GaAlN2 (R3m), C substituting for N (next to 1 Al and 3 Ga), 1 in 16 by mBEEF → calculated max. energy gap near EF 2.541 eV, calculated E_gap (HOMO-LUMO) 0.000 eV
Sn3Ge3Se5Te (P3m1), neutral Ge-on-Sn antisite (site 2 of 3), 36-atom cell by HSE06 → calculated max. energy gap near EF 0.340 eV, calculated E_gap (HOMO-LUMO) 0.340 eV
Al2Ga4PAs5 (Pm), V_Ga^0 center (site 2 of 4), simulation box of 24 atoms by DD-PBE0 → calculated max. energy gap near EF 0.742 eV, calculated E_gap (HOMO-LUMO) 0.000 eV
Ca3Al3Si2TaO14 (P321), Cd substituting for Al, 1 in 9 by HSE06 → calculated max. energy gap near EF 4.951 eV, calculated E_gap (HOMO-LUMO) 1.143 eV, M_tot per cell 1 μ_B, maximum spin magnetic moment on a single atom 0.342 μ_B
copper titanate (P-1), P_O center (site 3 of 3), 1 out of 18 by PBEsol → calculated max. energy gap near EF 1.076 eV, calculated E_gap (HOMO-LUMO) 0.000 eV
PdCs2H2 (Pnnm), Au_Pd center, 1 out of 6 by HSE06 (remark: doubtful: the moment doesn't fit the electron count, so bands are partly filled on this k-mesh) → calculated max. energy gap near EF 2.020 eV, calculated E_gap (HOMO-LUMO) 0.000 eV, M_tot per cell 0.500 μ_B, maximum spin magnetic moment on a single atom 0.018 μ_B
wurtzite CdSe (P63mc) by LDA → calculated max. energy gap near EF 0.320 eV, calculated E_gap (HOMO-LUMO) 0.320 eV; vs experimental value: band gap 1.74 eV (α, 298 K)
cassiterite (tin dioxide), Ge_O center, 1 out of 16 by DD-r²SCANH → calculated max. energy gap near EF 1.821 eV, calculated E_gap (HOMO-LUMO) 1.516 eV; vs experimental value: SnO2 (P42/mnm): band gap 3.7 eV (n-type)
BeMgSe2 (Cm), Po_Se center (next to 1 Be), 1 out of 24 by HSE06 → calculated max. energy gap near EF 3.165 eV, calculated E_gap (HOMO-LUMO) 3.165 eV
Mg2SeTe (P4/mmm), As_Te center, 1 out of 8 by HSE06 → calculated max. energy gap near EF 1.350 eV, calculated E_gap (HOMO-LUMO) 0.000 eV
PtS4F (P-1), Br_F center, 1 out of 4 by HSE06+D3(BJ) → calculated max. energy gap near EF 2.522 eV, calculated E_gap (HOMO-LUMO) 2.522 eV
Sn3Ge3Se2Te4 (P1), V_Te^0 center (site 3 of 4), simulation box of 24 atoms by r²SCAN0 (remark: doubtful: the k-mesh, or the interpolation on it, may be too coarse) → calculated max. energy gap near EF 0.975 eV, calculated E_gap (HOMO-LUMO) 0.975 eV
4H-SnS2 (P63mc), Li substituting for Sn, 1 in 8 by DD-r²SCANH → calculated max. energy gap near EF 0.675 eV, M_tot per cell 3 μ_B, maximum spin magnetic moment on a single atom 0.326 μ_B; vs experimental value: undoped SnS2 (4-layer polytype, P63mc): band gap 2.22 eV (optical absorption)
α-Ga2O3 (R-3c), V substituting for Ga, 1 in 16 by EV93 → calculated max. energy gap near EF 2.526 eV, calculated E_gap (HOMO-LUMO) 0.660 eV; vs experimental value: undoped Ga2O3 (α, corundum, R-3c): band gap 5.1 eV
Pt2Sn2SSe7 (P1) by HSE12s → calculated max. energy gap near EF 0.993 eV, calculated E_gap (HOMO-LUMO) 0.993 eV
Sn2Zn3MgO8 (C2/m), S_O center (next to 1 Mg, 2 Sn and 1 Zn), 1 out of 16 by HSE06 → calculated max. energy gap near EF 2.635 eV, calculated E_gap (HOMO-LUMO) 2.635 eV